Simulation summary

We ran DFT-PBE on Ti3CoSi8 (space group Pm-3m, cubic) and found that its average volume per atom is 16.5 Å3/atom.
When BaGe (space group P63/mmc) (started as wurtzite) is calculated with DFT-r2SCAN, the average volume per atom is 49.1 Å3/atom. Measurements on BaGe (Cmcm) find a volume of 32.45 Å³/atom (diffraction).
When hexagonal GST (space group P-3m1, trigonal) is calculated with rev-vdW-DF2, the average volume per atom is 30.1 Å3/atom.
When trigonal Ge2Bi2Te5 is calculated with rev-vdW-DF2, the average volume per atom is 31.2 Å3/atom.
When CsSnI2Br (space group Imma, orthorhombic) (C2/m ordered phase) is calculated with DFT-PBEsol, the average volume per atom is 43.5 Å3/atom.
We ran PET-MAD-S 1.6 (machine-learned potential) on ordered ZnS0.6Te0.4 (space group R3m, rhombohedral) and found that its average volume per atom is 23.0 Å3/atom.
We ran WC on TiCrAlC (space group P-3m1, trigonal) ((0001) plane strained biaxially by +1%) and found that its average volume per atom is 12.4 Å3/atom.
When CaSrTi2O6 (space group Pmm2, orthorhombic) ((001) plane strained biaxially by -0.5%) is calculated with DFT-PBE, the average volume per atom is 12.3 Å3/atom.